Computed values

Task: estimate the HSE06 hybrid DFT result for LaMnPO [#129].
Answer: computed direct gap E_g^dir 1.89 eV and ρ 5.38 g cm⁻³
Measurements on it find a band gap of 1.0 eV (295 K, infrared transmission).

Task: estimate the PET-MAD, harmonic, on a structure that the potential relaxed and DFT didn't result for HfRu2Se6 [Pm].
Answer: frequency of the softest zone-centre optic mode with a machine-learning interatomic potential (negative when imaginary) 9 cm⁻¹, MLIP highest zone-center phonon frequency without the non-analytical correction 293 cm⁻¹, phonon ω_min over cell-doubling q (ML potential, < 0 if imaginary) 4 cm⁻¹, MLIP minimum phonon frequency ω_min (negative if imaginary, otherwise 0) 0 cm⁻¹, upper limit of the phonon spectrum predicted by an ML potential 293 cm⁻¹ and average vibrational frequency calculated with a machine-learned force field 173 cm⁻¹

Q: What does r2SCAN meta-GGA give for Ca2CuGe2As [P3m1]?
A: The formation enthalpy is -0.71 eV per atom.

Task: estimate the r2SCAN meta-GGA result for BaY₂Mg₂C₃ [#2].
Answer: volume 23.1 Å3/atom